First-principles data

Mg2SiCO6 (R32) by PBE => atomic volume 10.4 Å3/atom
2H-WSSe (#186) by PBE+D3(BJ) => atomic volume 18.6 Å3/atom
YHfZr₂ (#156) by MACE-MPA-0 (machine-learned potential) => atomic volume 24.9 Å3/atom
lanthanum disilicate (#227) by PBE => atomic volume 11.6 Å3/atom [expt.: La2Si2O7 (P-1): volume 13.17 Å³/atom (diffraction)]
HgZn2Sn3P6 (P-4m2) by PBE => atomic volume 24.2 Å3/atom
MgZnSc₄Se₈ (#216), (001) biaxial strain, ε∥ = -3%, ε⊥ = 0 by PBEsol (remark: doubtful: the gap is so narrow that the bands may be inverted) => directional harmonic mean hole mass ⟨1/mh*⟩⁻¹ 0.314 m0
cubic perovskite BTO, +1.8% shear, axes [110] and [001] by LDA => elastic strain energy 1.641 meV/atom, shear stress component 2.390 GPa
hafnia (#29), +1.6% [010] uniaxial strain, lateral dimensions fixed by PET-MAD-S 1.6+D3(BJ) (machine-learned potential) => elastic strain energy 3.690 meV/atom, uniaxial tensile stress (negative in compression) 6.728 GPa